First-principles data

Task: estimate the MACE-MPA-0 (machine-learned potential) result for ordered In0.5Ga0.5As (P3m1).
Answer: mean atomic volume 26.9 A^3/atom

Q: What does AM05 give for LiTaO3 (Cmcm)?
A: The mean atomic volume is 14.2 A^3/atom.
In experiments on LiTaO3 (R3c), the volume is 10.56 Å³/atom (diffraction).

Task: estimate the SevenNet-0+D3(BJ) (machine-learned potential) result for Sc5AlN6 (C2/m).
Answer: mean atomic volume 10.7 A^3/atom

Task: estimate the PBEsol result for Ge3SiC (R3m) (under uniaxial strain of -3% in the [0001] direction).
Answer: mean atomic volume 17.5 A^3/atom

Q: What does PBEsol give for PbGe3Se4 (Cm) (-1% biaxial strain parallel to (010))?
A: The mean atomic volume is 23.3 A^3/atom.

Q: What does rVV10 give for ordered W0.25Mo0.75O3 (Pm) (under uniaxial strain of +1.5% in the [100] direction)?
A: The mean atomic volume is 13.0 A^3/atom.

Task: estimate the PBEsol result for CaCu5-type YCu5.
Answer: mean atomic volume 14.3 A^3/atom
As measured, it has a volume of 14.81 Å³/atom (diffraction).

Q: What does PBEsol give for ordered LiGa0.5Al0.5O2 (P-3m1)?
A: The mean atomic volume is 10.3 A^3/atom.

Task: estimate the PBE result for MnCoB (Fmmm).
Answer: mean atomic volume 8.9 A^3/atom

Q: What does PBE give for HgHfNSb (P3m1)?
A: The mean atomic volume is 26.0 A^3/atom.

Q: What does r2SCAN+D3(BJ) give for TiOCl (Pmmn) (+1.5% biaxial strain in the (001) plane)?
A: The mean atomic volume is 16.3 A^3/atom.
In the lab, unstrained TiOCl (Pmmn) shows a volume of 17.06 Å³/atom (diffraction).

Task: estimate the MACE-MPA-0+D3(BJ) (machine-learned potential) result for SrAl2ZrO6 (P4/mmm).
Answer: mean atomic volume 10.1 A^3/atom

Q: What does PBEsol give for L12-ordered CoNi3?
A: The mean atomic volume is 10.4 A^3/atom.

Q: What does r2SCAN give for CSi2 (P3m1)?
A: The mean atomic volume is 12.8 A^3/atom.

Q: What does GFN1-xTB (tight binding) give for ordered In0.25Ga0.25Al0.5P (Pm) (under uniaxial strain of +1.5% in the [010] direction)?
A: The mean atomic volume is 22.9 A^3/atom.

Task: estimate the PBEsol result for CsCl-type RuAl.
Answer: mean atomic volume 13.2 A^3/atom
When RuAl (Pm-3m) is measured, the volume is 13.39 Å³/atom (diffraction).

Q: What does PET-OMat-S (machine-learned potential) give for Zr8C3N5 (Cm)?
A: The mean atomic volume is 12.5 A^3/atom.

Q: What does PBEsol give for TiMn2B6 (R-3m)?
A: The mean atomic volume is 7.7 A^3/atom.

Q: What does PET-OMat-S (machine-learned potential) give for NaSbTe2 (P3m1)?
A: The mean atomic volume is 41.1 A^3/atom.

Task: estimate the MACE-MPA-0 (machine-learned potential) result for orthorhombic tridymite (SiO2) (C2221) (+4.5% uniaxial strain along [010]).
Answer: mean atomic volume 16.3 A^3/atom
Measurements on unstrained SiO2 (C2221) find a volume of 15.08 Å³/atom (diffraction).

Task: estimate the SevenNet-l3i5 (machine-learned potential) result for hexagonal Gd2O3 (P-3m1) (+1% biaxial strain in the (0001) plane).
Answer: mean atomic volume 14.6 A^3/atom
When unstrained Gd2O3 (Ia-3) is measured, the volume is 15.80 Å³/atom (293 K, diffraction).

Task: estimate the PBEsol result for Ti4MoN5 (R-3m) (under uniaxial strain of +3% in the [0001] direction).
Answer: mean atomic volume 9.5 A^3/atom

Task: estimate the MACE-MPA-0 (machine-learned potential) result for ordered Ta0.5Nb0.5Co3 (P4/mmm) (-0.8% biaxial strain parallel to (001)).
Answer: mean atomic volume 12.1 A^3/atom

Task: estimate the SevenNet-0 (machine-learned potential) result for matlockite-type SrFBr.
Answer: mean atomic volume 22.7 A^3/atom